[HSE06@PBE] In2GeHfO7 (space group Cm): calculated band gap = 4.1 eV
[r2SCAN+rVV10] PbSrTi₂O₆ (space group Fm3̄m): calculated band gap = 2.3 eV; vs lab value: Pb0.5Sr0.5TiO3 (alloy): optical gap 3.55 eV (film)
[GGA-PBE] Sr₇CaTi₈O₂₄ (space group Pm3̄m): calculated band gap = 1.8 eV
[r2SCAN meta-GGA] Zr₄Al₃ (space group P6/mmm), under biaxial strain of +2.4% in the (0001) plane: calculated band gap = 0.0 eV; vs lab value: unstrained Zr4Al3 (P6/mmm): band gap 0 eV (metallic, no gap)
[PBE0] CdSn₂O₅ (space group Cmcm), under biaxial strain of -1.5% in the (001) plane: calculated band gap = 2.6 eV
[PBEsol+D3(BJ)] ordered Al₀.₇₅In₀.₂₅N (space group Pm3̄m): calculated band gap = 2.0 eV
[DFT-LDA] 4H-ZnS (space group P63mc): calculated band gap = 1.9 eV; vs lab value: band gap 3.85 eV (4H)
[GGA-PBEsol] Ru₇B₃ (space group P6₃mc), under biaxial strain of +2% in the (101̄0) plane: calculated band gap = 0.0 eV; vs lab value: unstrained Ru7B3 (P63mc): band gap 0 eV (a metal, no gap)
[PBE+D3] Sb₂AlAs₃ (space group P3m1) (remark: doubtful: it relaxed to a cell whose proportions differ from the given one's by over 8%): calculated band gap = 0.0 eV
[HSE06 hybrid DFT] rhombohedral barium titanium oxide, biaxially strained by +1.6% in the (101̄0) plane, cell otherwise fixed: calculated band gap = 4.2 eV; vs lab value: unstrained BaTiO3 (P4mm): band gap 3.25 eV
[HSE06 hybrid DFT] strontium titanium oxide (SrTiO₃) (space group P4mm): calculated band gap = 3.3 eV; vs lab value: SrTiO3 (Pm-3m): band gap 3.2 eV (powder, photoelectrochemical photocurrent spectrum)
[PW91] Ba₂SbTaO₆ (space group P4/mmm): calculated band gap = 0.0 eV
[HSE03] germanium monoselenide (GeSe) (space group P6₃mc): calculated band gap = 1.1 eV; vs lab value: GeSe (orthorhombic distorted rocksalt, Pnma): band gap 1.1 eV
[PBE0] ordered Cd₀.₂Hg₀.₈Se (space group Imm2): calculated band gap = 0.6 eV
[DFT-LDA] SiGe3 (space group P3m1) (remark: doubtful: the gap is so narrow that the bands may be crossed or inverted): calculated band gap = 0.0 eV
[HSE06@PBE] ordered Ga₀.₇₅Al₀.₂₅N (space group Pm), under biaxial strain of -0.75% in the (001) plane: calculated band gap = 3.5 eV; vs lab value: Ga0.75Al0.25N (alloy): optical gap 4.2 eV (film, nanostructure, 10 K, approximate absorption edge, waveguide layer in GaN quantum dot heterostructure, photoluminescence excitation)